First-principles data

PET-OMat-S (machine-learned potential) run on ThCs₂I₄Br₂ in C2/m finished: atomic volume = 49.8 A^3/atom
DFT-PBEsol run on InMo in P2₁/m finished: atomic volume = 18.2 A^3/atom
HISS run on InCd₂AgO₄ in I-42m finished: atomic volume = 16.1 A^3/atom
DFT-r2SCAN run on Bi₂GeO₅ in Cmc2₁ finished: atomic volume = 14.6 A^3/atom [lab value: volume = 14.46 Å³/atom (diffraction)]
r2SCAN+rVV10 run on Mo₂SSeTe₂ in R3m finished: atomic volume = 22.1 A^3/atom
DFT-PBEsol run on Li₂Si in R-3m finished: atomic volume = 16.4 A^3/atom
BEEF-vdW run on AlAg₂Co₃ in C2/m finished: atomic volume = 14.1 A^3/atom
r2SCAN+SOC run on Hf₂Si in I4/mcm, +2% [110] uniaxial strain finished: atomic volume = 18.7 A^3/atom
DFT-HSE06 run on Lu3GaC in Pm-3m finished: atomic volume = 21.0 A^3/atom
SevenNet-0 (machine-learned potential) run on ThCr2Si2-type Co₂LaSi₂ finished: atomic volume = 16.2 A^3/atom [lab value: volume = 16.27 Å³/atom (diffraction)]
PET-MAD-S 1.6 (machine-learned potential) run on TeO₂ in Fdd2, +2% [010] uniaxial strain finished: atomic volume = 15.9 A^3/atom [lab value: unstrained TeO2 (P41212): volume = 14.66 Å³/atom (diffraction)]
DFT-PBEsol run on SnAg₂BaS₄ in I222 finished: atomic volume = 24.2 A^3/atom [lab value: volume = 24.78 Å³/atom (diffraction)]